formula; symmetry; system; functional; remark; result; experiment
Ga3AlCa4O10; Fmm2; -; PBEsol; -; B0 131 GPa; -
LuSbO4; C2/c; -; BEEF-vdW; -; E_form -2.38 eV atom⁻¹; -
CuAg2SbO4; P1; cell parameters taken from Ag2CuAsO4; PBEsol; -; average DOS within approximately ±0.2 eV of the Fermi level 0.258 states/eV per atom; -
quartz (silica); P3221; at p = 4.5 GPa; PET-OMAD-S (machine-learned potential); without LO-TO splitting; highest Γ-point phonon frequency 1113 cm⁻¹; SiO2 (P3221) at ambient pressure: highest zone-centre phonon = 1157 cm⁻¹ (1.5 K, infrared reflectivity fit)
MoNbSi4; C2/m; at p = 3 GPa; PBEsol; -; atomic volume 13.7 Å³/atom; -
SnPtMg; F-43m; -; HSE06; -; calculated electronic band gap 0.00 eV; -
Al5RhLa; P4/mmm; -; PET-OMAD-S (machine-learned potential); -; "single-crystal elastic constant C44 58.87 GPa; Voigt-Reuss-Hill Poisson ratio ν_VRH 0.233; longitudinal wave speed cL in a polycrystal 5.900 km/s; isotropic aggregate VS 3.482 km/s; θD from the mean sound velocity 431.8 K"; -
TlNaTe2; P-4m2; -; HSE06; -; calculated electronic band gap 0.70 eV; -
NiSi (nickel monosilicide); Pmmn; [010], [100] shear strain component = +4.5%; BEEF-vdW; -; "average DOS within approximately ±0.2 eV of the Fermi level 0.305 states/eV per atom; Fermi velocity averaged over the Fermi surface 5.633 10⁵ m/s; strain energy per atom 8.853 meV per atom; tangential stress 5.363 GPa"; -
wurtzite InSb; P63mc; +1.8% shear strain between [1-100] and [0001]; r2SCAN+SOC; -; calculated electronic band gap 0.00 eV; unstrained InSb (cubic, F-43m): band gap = 0.18 eV (300 K)
Hf2Pt2ZnHg; C2/m; -; HSE06; -; θD from the mean sound velocity 264.8 K; -
In3BNSb3; R3m; -; PET-OMat-S (machine-learned potential); -; atomic volume 25.5 Å³/atom; -
SrCa2O3; P-3m1; -; HSE12; -; calculated minimum direct band gap 5.794 eV; -
FeAl (iron monoaluminide); Pm-3m; -; PBEsol+DMFT; -; calculated electronic band gap 0.00 eV; band gap = 0 eV (metallic, no gap)
Sn3Ti2S7Se3; P3m1; ε = +1.5% along [11-20], all other strain components zero; SCAN+rVV10; doubtful: the cells may differ in a second way, such as a distortion that only some of them made, so their differences needn't come from the stated change; calculated electronic band gap 0.51 eV; -
LaIr2Al2; I4/mmm; -; r2SCAN; -; "average DOS within approximately ±0.2 eV of the Fermi level 0.490 states/eV per atom; Drude plasma energy ħω_p averaged over directions 4.470 eV; in-plane Drude plasma frequency 3.564 eV; bare c-axis plasma frequency ωp,c 5.876 eV; direction-averaged ρλ 14.56 10⁻¹⁶ Ω m²; in-plane ρ0 × λ (⊥ c) 22.27 10⁻¹⁶ Ω m²"; -
RuLa2KO6; C2/m; -; HSEsol; not the ground state; frequency of the lowest Γ-point optical mode (negative values denote imaginary frequencies) 59.58 cm⁻¹; -
AuC2N3; Cmcm; under biaxial strain of +2.4% in the (001) plane, other dimensions fixed; HSE06+D3; -; "average nearest-neighbor distance ⟨dNN⟩ 1.312 angstrom; smallest first-neighbour distance of gold 1.954 angstrom; distance from gold to the furthest atom in its first coordination sphere 1.954 angstrom"; -
BiZrSe; Immm; -; r2SCAN; -; frequency of the lowest Γ-point optical mode (negative values denote imaginary frequencies) 37.08 cm⁻¹; -
SnMnRb2S4; I-42m; -; r2SCAN+rVV10; doubtful: it includes the strain energy of another functional's geometry; E_form -1.17 eV atom⁻¹; -
Li2CdSnS4; I-42m; -; r2SCAN; -; atomic volume 22.7 Å³/atom; Li2CdSnS4 (Pmn21): volume = 22.48 Å³/atom (296 K, diffraction)
NiCu4; I4/m; -; LDA; -; E_form 0.01 eV atom⁻¹; -
Sc3Rh2Ag; P4/mmm; -; MACE-MPA-0 (machine-learned potential); -; B0 99 GPa; -
AlB2-type vanadium diboride; -; uniaxial [0001] strain of +3%; LDA; -; frequency of the lowest Γ-point optical mode (negative values denote imaginary frequencies) 477.1 cm⁻¹; -
V2SiGe; P21; -; LDA; doubtful: it includes the strain energy of another functional's geometry; ΔH_mix relative to VGe (P213) and VSi (P213) 8.454 meV per atom; -
FrYTe2; P63/mmc; on the lattice of FrScTe2; HSE06; -; calculated minimum direct band gap 2.220 eV; -
Nb2CN; Pmmn; -; PBEsol; -; average DOS within approximately ±0.2 eV of the Fermi level 0.417 states/eV per atom; -
NiCu3; P63/mmc; -; HISS+SOC; -; average DOS within approximately ±0.2 eV of the Fermi level 0.262 states/eV per atom; -
Ni5Hf; Cmmm; cell parameters taken from HfPd5; HSE06; -; "average DOS within approximately ±0.2 eV of the Fermi level 0.403 states/eV per atom; spin polarization ratio near the Fermi energy -4.28 %; maximum site-projected spin moment 0.972 μB"; -
Pd3Hg; I4/mmm; -; vdW-DF; without LO-TO splitting; highest Γ-point phonon frequency 170 cm⁻¹; -
In4As3Bi; Amm2; -; PBEsol; -; frequency of the lowest Γ-point optical mode (negative values denote imaginary frequencies) 20.71 cm⁻¹; -
hcp cobalt; P63/mmc; uniaxial [1-100] strain of +2%; LDA; -; atomic volume 10.2 Å³/atom; unstrained Co (P63/mmc): volume = 11.07 Å³/atom (diffraction)